Compound & Space group & System & Functional & Remark & Result & observed \\
\hline
W & Fm-3m & - & AM05+SOC & - & electronic DOS in a window of about ±0.2 eV centered on the Fermi energy 0.995 states/eV per atom; average band velocity magnitude at EF 4.802 10⁵ m/s & - \\
Ti2GeN & P63/mmc & - & DFT-LDA & - & electronic DOS in a window of about ±0.2 eV centered on the Fermi energy 0.544 states/eV per atom & - \\
V5Pt3 & P-4m2 & - & r2SCAN meta-GGA & - & electronic DOS in a window of about ±0.2 eV centered on the Fermi energy 1.368 states/eV per atom & - \\
Sc3RhNi2Ge3 & Amm2 & shear strain of +6.75% between the [001] and [010] directions & AM05 & - & electronic DOS in a window of about ±0.2 eV centered on the Fermi energy 0.515 states/eV per atom & - \\
Cu4GeSb3 & Pm-3m & - & MN12-SX & doubtful & electronic DOS in a window of about ±0.2 eV centered on the Fermi energy 0.357 states/eV per atom & - \\
CaLaGeSn & Amm2 & - & DFT-LDA & - & electronic DOS in a window of about ±0.2 eV centered on the Fermi energy 0.619 states/eV per atom; average band velocity magnitude at EF 3.263 10⁵ m/s & - \\
Ge2Si & I4/mcm & - & DFT (PBEsol) & - & electronic DOS in a window of about ±0.2 eV centered on the Fermi energy 0.410 states/eV per atom & - \\
MoZrCSi & R3m & external pressure of 3 GPa & LAK & - & electronic DOS in a window of about ±0.2 eV centered on the Fermi energy 0.265 states/eV per atom; average band velocity magnitude at EF 3.086 10⁵ m/s & - \\
Sr2Pd3ZnGe4 & P-4m2 & -1% strain applied along the [001] axis & r2SCAN+SOC & - & electronic DOS in a window of about ±0.2 eV centered on the Fermi energy 0.412 states/eV per atom; elastic strain energy 0.313 meV per atom; axial stress under uniaxial loading (tensile positive) -0.743 GPa & - \\
InS & Fm-3m & external pressure of 1.5 GPa & DFT-LDA & - & electronic DOS in a window of about ±0.2 eV centered on the Fermi energy 0.463 states/eV per atom; average band velocity magnitude at EF 8.305 10⁵ m/s & - \\
LaRu2FeO6 & R3 & -2.4% biaxial strain in the (0001) plane & r2SCAN meta-GGA & - & electronic DOS in a window of about ±0.2 eV centered on the Fermi energy 0.393 states/eV per atom; spin polarisation of the electronic states near the Fermi level -98.86 %; highest spin magnetic moment among all atomic sites 3.933 Bohr magnetons; elastic strain energy 9.623 meV per atom; mean in-plane normal stress in the tension-positive convention -5.357 GPa & - \\
Ba2AlO4 & I4/mmm & - & DFT (PBEsol) & - & electronic DOS in a window of about ±0.2 eV centered on the Fermi energy 1.008 states/eV per atom; polycrystalline shear modulus in the Voigt-Reuss-Hill approximation 43.78 GPa; Young's modulus E in the Hill approximation 114.6 GPa; single-crystal elastic constant C11 160.0 GPa; single-crystal elastic constant C12 71.20 GPa; single-crystal elastic constant C13 69.00 GPa & - \\
LiYbCu2P2 & P-3m1 & - & HSE06 hybrid DFT & - & electronic DOS in a window of about ±0.2 eV centered on the Fermi energy 0.373 states/eV per atom & - \\
MnPt7 & Cmmm & - & mBEEF & - & electronic DOS in a window of about ±0.2 eV centered on the Fermi energy 1.034 states/eV per atom; spin polarisation of the electronic states near the Fermi level 13.10 %; highest spin magnetic moment among all atomic sites 4.093 Bohr magnetons & - \\
RhCu7 & P2/m & - & r2SCAN meta-GGA & - & electronic DOS in a window of about ±0.2 eV centered on the Fermi energy 0.475 states/eV per atom & - \\
TiBi & Pm-3m & - & OFR2 & - & electronic DOS in a window of about ±0.2 eV centered on the Fermi energy 1.355 states/eV per atom; average band velocity magnitude at EF 3.367 10⁵ m/s & - \\
CrCo2Ge & P4/mmm & ε_biax = +0.8% in the (110) plane & OFR2 & - & electronic DOS in a window of about ±0.2 eV centered on the Fermi energy 0.422 states/eV per atom; average band velocity magnitude at EF 2.728 10⁵ m/s; spin polarisation of the electronic states near the Fermi level 96.03 %; highest spin magnetic moment among all atomic sites 2.198 Bohr magnetons & - \\
Pt3Ni3GeSi2 & I-4m2 & at 6 GPa & r2SCAN meta-GGA & - & electronic DOS in a window of about ±0.2 eV centered on the Fermi energy 0.307 states/eV per atom & - \\
Cr2Mn3Al & P4/mmm & ε_biax = +1.5% in the (100) plane & MS2 & - & electronic DOS in a window of about ±0.2 eV centered on the Fermi energy 0.433 states/eV per atom & - \\
LaAu2Si2 & P4/nmm & - & HISS & - & electronic DOS in a window of about ±0.2 eV centered on the Fermi energy 0.217 states/eV per atom & - \\
CoSn2 & I4/mcm & - & HSE06 hybrid DFT & - & electronic DOS in a window of about ±0.2 eV centered on the Fermi energy 0.244 states/eV per atom & - \\
Y3Fe2B2N3 & I4/mmm & ↑↓↑↓ spin stacking of (101) planes & MS1 & - & electronic DOS in a window of about ±0.2 eV centered on the Fermi energy 0.433 states/eV per atom; highest spin magnetic moment among all atomic sites 1.088 Bohr magnetons & - \\
Pd4AuIn & C2/m & ε_biax = -0.8% in the (001) plane & DFT-LDA & - & electronic DOS in a window of about ±0.2 eV centered on the Fermi energy 0.458 states/eV per atom & - \\
Mn2AlB2 MAB phase & Cmmm & -1.2% biaxial strain in the (100) plane & DFT-LDA & - & electronic DOS in a window of about ±0.2 eV centered on the Fermi energy 0.664 states/eV per atom; highest spin magnetic moment among all atomic sites 0.000 Bohr magnetons & unstrained Mn2AlB2 (Cmmm): ordered moment 0.71 μB (for Mn, 1.6 K, neutron powder diffraction) \\
WCo7 & Fm-3m & - & rVV10 & - & electronic DOS in a window of about ±0.2 eV centered on the Fermi energy 1.016 states/eV per atom; spin polarisation of the electronic states near the Fermi level -59.88 %; highest spin magnetic moment among all atomic sites 1.967 Bohr magnetons & - \\
Mn2B & I4/mcm & +3% strain applied along the [100] axis & WC & - & electronic DOS in a window of about ±0.2 eV centered on the Fermi energy 0.798 states/eV per atom & - \\
CuAuIn3 & P2/m & constrained to the PdAuIn3 lattice & DFT (PBEsol) & - & electronic DOS in a window of about ±0.2 eV centered on the Fermi energy 0.418 states/eV per atom & - \\
La2PdAs2 & P63/mmc & ε_biax = +3% in the (0001) plane & rMGGAC & - & electronic DOS in a window of about ±0.2 eV centered on the Fermi energy 0.094 states/eV per atom & - \\
V3Fe4 & I4/mmm & ε_biax = -2% in the (001) plane & r2SCAN meta-GGA & doubtful & electronic DOS in a window of about ±0.2 eV centered on the Fermi energy 0.451 states/eV per atom; spin polarisation of the electronic states near the Fermi level -1.14 %; highest spin magnetic moment among all atomic sites 2.340 Bohr magnetons & - \\
V3WCN2 & Imm2 & on the lattice of Nb3WCN2 & BEEF-vdW & - & electronic DOS in a window of about ±0.2 eV centered on the Fermi energy 0.792 states/eV per atom & - \\
SrCaN4 & C2 & external pressure of 6 GPa & r2SCAN+rVV10 & - & electronic DOS in a window of about ±0.2 eV centered on the Fermi energy 0.399 states/eV per atom & - \\
Zr2Si & I4/mcm & -2.4% strain applied along the [110] axis & HSE06 hybrid DFT & - & electronic DOS in a window of about ±0.2 eV centered on the Fermi energy 0.299 states/eV per atom & - \\